hcp ruthenium metal by GFN1-xTB (tight binding) => volume 14.1 Å3/atom [lab value: volume = 13.57 Å³/atom (diffraction)]
Sc2InAl2N5 in Immm, at p = 1.5 GPa by GGA-PBEsol => volume 10.4 Å3/atom
Ga3AlO6 in Cm, at p = 12 GPa by GGA-PBEsol => volume 9.6 Å3/atom
Sn2CSi5 in Cmm2, [100] axis strained uniaxially by -2% by WC => volume 20.3 Å3/atom
YInF6 in P4/mmm, biaxial ε∥ = +1.5%, (110) plane by r²SCAN => volume 19.5 Å3/atom
Ba3V2IrO9 in P6_3/mmc by PBE+U => volume 13.4 Å3/atom
Cs3Mn2FeF9 in P63/mmc by PBE+U => volume 17.5 Å3/atom
Al4Se3S in P3m1, biaxial ε∥ = -0.8%, (0001) plane by PET-MAD-S 1.6+D3(BJ) (machine-learned potential) => volume 23.8 Å3/atom
CoFe in P2_1/m by GGA-PBEsol => volume 10.9 Å3/atom [lab value: CoFe (Pm-3m): volume = 11.66 Å³/atom (diffraction)]
ScGe2SbTe5 in P3m1, [11-20] axis strained uniaxially by +3.6% by rev-vdW-DF2 => volume 29.6 Å3/atom
WMo3Se2Te6 in Pm by rev-vdW-DF2 => volume 24.2 Å3/atom
RbNaH2O2 in Pm, [001] axis strained uniaxially by -2% by SevenNet-0 (machine-learned potential) => volume 17.0 Å3/atom
RuCuAl4 in Cmmm, +1% biaxial strain in the (100) plane by PET-MAD-S 1.6 (machine-learned potential) => volume 14.1 Å3/atom
Fe2PtNi9 in Cmmm, [100] axis strained uniaxially by -1.6% by EAM (force field) => volume 11.0 Å3/atom
In4Ga2P3Sb3 in P3m1 by GGA-PBE => volume 29.4 Å3/atom
Hf2N2O in I4/mmm, at p = 4.5 GPa by GGA-PBEsol => volume 16.6 Å3/atom